{"compound": "Fe1 I1 Mn1 Se2", "space_group": "P21/c", "method": "r2SCAN+rVV10", "largest site-resolved magnetic moment [Bohr magnetons]": 4.32, "magnetization [T]": 0.00, "FM stabilisation energy against the most favourable competing order [meV per magnetic atom]": -276}
{"compound": "Al1 Co1 Cr1 Fe1", "space_group": "P4/nmm", "method": "r²SCAN", "largest site-resolved magnetic moment [Bohr magnetons]": 2.43, "magnetization [T]": 0.26, "absolute value of the spin polarization at E_F [%]": 65, "FM stabilisation energy against the most favourable competing order [meV per magnetic atom]": -167, "experiment": "Al1 Co1 Cr1 Fe1 (alloy, Pm-3m): saturation moment per atom 0.5175 μB (saturation magnetization at 5 K)"}
{"compound": "Fe2 Mn1 Pd1", "space_group": "P4/mmm", "method": "r²SCAN", "largest site-resolved magnetic moment [Bohr magnetons]": 3.97, "magnetization [T]": 2.16, "absolute value of the spin polarization at E_F [%]": 23, "FM stabilisation energy against the most favourable competing order [meV per magnetic atom]": 14}
{"compound": "RhRu2O6", "space_group": "P42/mnm", "method": "r²SCAN", "remark": "the magnetic order is undecided", "largest site-resolved magnetic moment [Bohr magnetons]": 0.61}
{"compound": "Ir1 O4 Sn1", "space_group": "P2/c", "method": "r2SCAN+rVV10", "largest site-resolved magnetic moment [Bohr magnetons]": 0.40, "magnetization [T]": 0.00, "FM stabilisation energy against the most favourable competing order [meV per magnetic atom]": -20}
{"compound": "Fe2 Si1 Ta3", "space_group": "Fd-3m", "method": "r²SCAN", "largest site-resolved magnetic moment [Bohr magnetons]": 1.99, "magnetization [T]": 0.00, "absolute value of the spin polarization at E_F [%]": 0.00, "FM stabilisation energy against the most favourable competing order [meV per magnetic atom]": -72}
{"compound": "Zr8Cr7Si15", "space_group": "C2", "method": "r²SCAN", "largest site-resolved magnetic moment [Bohr magnetons]": 1.94, "magnetization [T]": 0.00, "absolute value of the spin polarization at E_F [%]": 0.00}
{"compound": "Co1 La10 Ni1 Sb11 Th1", "space_group": "P1", "method": "r²SCAN", "remark": "the magnetic order is undecided", "largest site-resolved magnetic moment [Bohr magnetons]": 1.63, "magnetization [T]": 0.00, "absolute value of the spin polarization at E_F [%]": 0.00, "FM stabilisation energy against the most favourable competing order [meV per magnetic atom]": -3}
{"compound": "iron vanadate (FeVO4)", "space_group": "I41md", "method": "r2SCAN+U", "largest site-resolved magnetic moment [Bohr magnetons]": 3.93, "magnetization [T]": 0.00, "FM stabilisation energy against the most favourable competing order [meV per magnetic atom]": -71, "experiment": "FeVO4 (P-1): ordered moment 4.51 μB (for Fe, the largest of three sites, along the ellipse's major axis, at 2 K, by neutron diffraction)"}
{"compound": "Mn2 V5 Zn3", "space_group": "Pmm2", "method": "r²SCAN", "remark": "the magnetic order is undecided", "largest site-resolved magnetic moment [Bohr magnetons]": 2.97, "magnetization [T]": 0.04, "absolute value of the spin polarization at E_F [%]": 5}
{"compound": "BiNi2AlO6", "space_group": "Pnma", "method": "r2SCAN+U+rVV10", "largest site-resolved magnetic moment [Bohr magnetons]": 1.67, "magnetization [T]": 0.00, "FM stabilisation energy against the most favourable competing order [meV per magnetic atom]": -16}
{"compound": "YMn3Cu2", "space_group": "P6/mmm", "method": "r²SCAN", "remark": "the magnetic order is undecided", "largest site-resolved magnetic moment [Bohr magnetons]": 3.80, "magnetization [T]": 0.42, "absolute value of the spin polarization at E_F [%]": 5, "FM stabilisation energy against the most favourable competing order [meV per magnetic atom]": -138}
{"compound": "manganese(II) phosphide (Mn3P2)", "space_group": "P42/mcm", "method": "r2SCAN+rVV10", "largest site-resolved magnetic moment [Bohr magnetons]": 3.78, "magnetization [T]": 0.00, "FM stabilisation energy against the most favourable competing order [meV per magnetic atom]": -259.9}
{"compound": "Be15 Fe2 Hf2", "space_group": "R-3m", "method": "r²SCAN", "largest site-resolved magnetic moment [Bohr magnetons]": 1.66, "magnetization [T]": 0.00, "absolute value of the spin polarization at E_F [%]": 0.00, "FM stabilisation energy against the most favourable competing order [meV per magnetic atom]": -10}
{"compound": "TlPr2MnTe5", "space_group": "P1", "method": "r²SCAN", "remark": "4f moments left out", "largest site-resolved magnetic moment [Bohr magnetons]": 4.40, "magnetization [T]": 0.00, "absolute value of the spin polarization at E_F [%]": 0.00, "FM stabilisation energy against the most favourable competing order [meV per magnetic atom]": -93}
{"compound": "Fe4 Hf1 Ti1", "space_group": "F-43m", "method": "r²SCAN", "largest site-resolved magnetic moment [Bohr magnetons]": 2.49, "magnetization [T]": 0.99, "absolute value of the spin polarization at E_F [%]": 4}